DFT results

* NiWO4 (P2/c): PBE m_e* 0.93 m₀
* Mo1 Nb1 S2 Se2 (P3m1): GFN1-xTB (tight binding) (remark: without LO-TO splitting) highest Γ-point phonon frequency 355 cm^-1
* GdLaBr6, sheet: PBE EA 5.2 eV
* GaAlN2 (P3m1): PBEsol calculated E_g 2.4 eV
* wurtzite AlN (P63mc), -0.75% biaxial strain in the (0001) plane: PBE a 3.105 angstrom, cell length c 5.037 angstrom, density 3.237 g/cm³, mean nearest-neighbour distance 1.893 angstrom, shortest Al nearest-neighbour distance 1.893 angstrom, maximum distance from Al to its first-shell neighbors 1.911 angstrom; vs measured: unstrained AlN (P63mc): density = 3.3 g/cm³ (ceramic, 99% purity); unstrained AlN (hP4, P63mc): a = 3.11 Å
* half-Heusler HfNiSi, +1.5% biaxial strain in the (001) plane: SevenNet-0 (machine-learned potential) strain energy per atom 5.072 meV per atom, mean in-plane stress σ_∥ (positive = tensile) 3.291 GPa
* Al2 As1 Ga1 P2 (Imm2): PBEsol calculated smallest direct gap 1.454 eV
* Ge1 Mg1 N2 (P3m1), +0.8% uniaxial strain along [0001]: PBE (remark: doubtful: the gap is so narrow that the bands may be crossed or inverted) calculated E_g 0.0 eV; vs measured: Ge1 Mg1 N2 (Pna21): band gap = 4.28 eV (film, optical transmittance)
* ζ-Mn2N: PBE density of states N(E) averaged over approximately E_F ± 0.4 eV 0.771 states/eV per atom, spin polarization near the Fermi level 4.40 %, highest spin moment of any atom 1.872 μB; vs measured: ordered moment = 1.6 μB (orthorhombic, for Mn, 120 K)
* TiSiO4 (F-43m), at 2 GPa: WC (remark: doubtful) m_h* (harmonic average over directions) 1.631 m₀
* C1 Mo1 Si1 W1 (P3m1): PET-MAD-S 1.6 (machine-learned potential) ΔE_f -0.1 eV atom⁻¹
* C1 Fe1 Sb1 Te1 (Pmn2_1), on the lattice of RuFeCTe: HSE06 calculated E_g 0.0 eV